orthorhombic CePt (space group Cmcm, orthorhombic) was studied in HSE06+D3, where its total magnetic moment per atom equals 0.54 μ_B/atom.
crocoite (lead chromate) was studied in PBE+D3 (remark: D3 may have made this false), where its stiffness matrix element C33 equals 65.3 GPa, its stiffness matrix element C44 equals 23.4 GPa and its stiffness matrix element C66 equals 16.0 GPa.
dwornikite (NiSO4·H2O) was studied in PBE0, where its a-axis length equals 6.744 Å, its cell parameter along the b axis equals 7.749 Å, its c equals 7.451 Å and its angle β between lattice vectors a and c equals 116.21 degrees. As measured, it has a = 6.829, b = 7.605, c = 7.463 Å (monoclinic kieserite type (alpha), single crystal, 293 K, C2/c setting, single-crystal XRD, on the paper's own axes).
pseudo-hollandite Cr5Se8Tl was studied in PBEsol, where its ΔEf equals -0.49 eV atom⁻¹.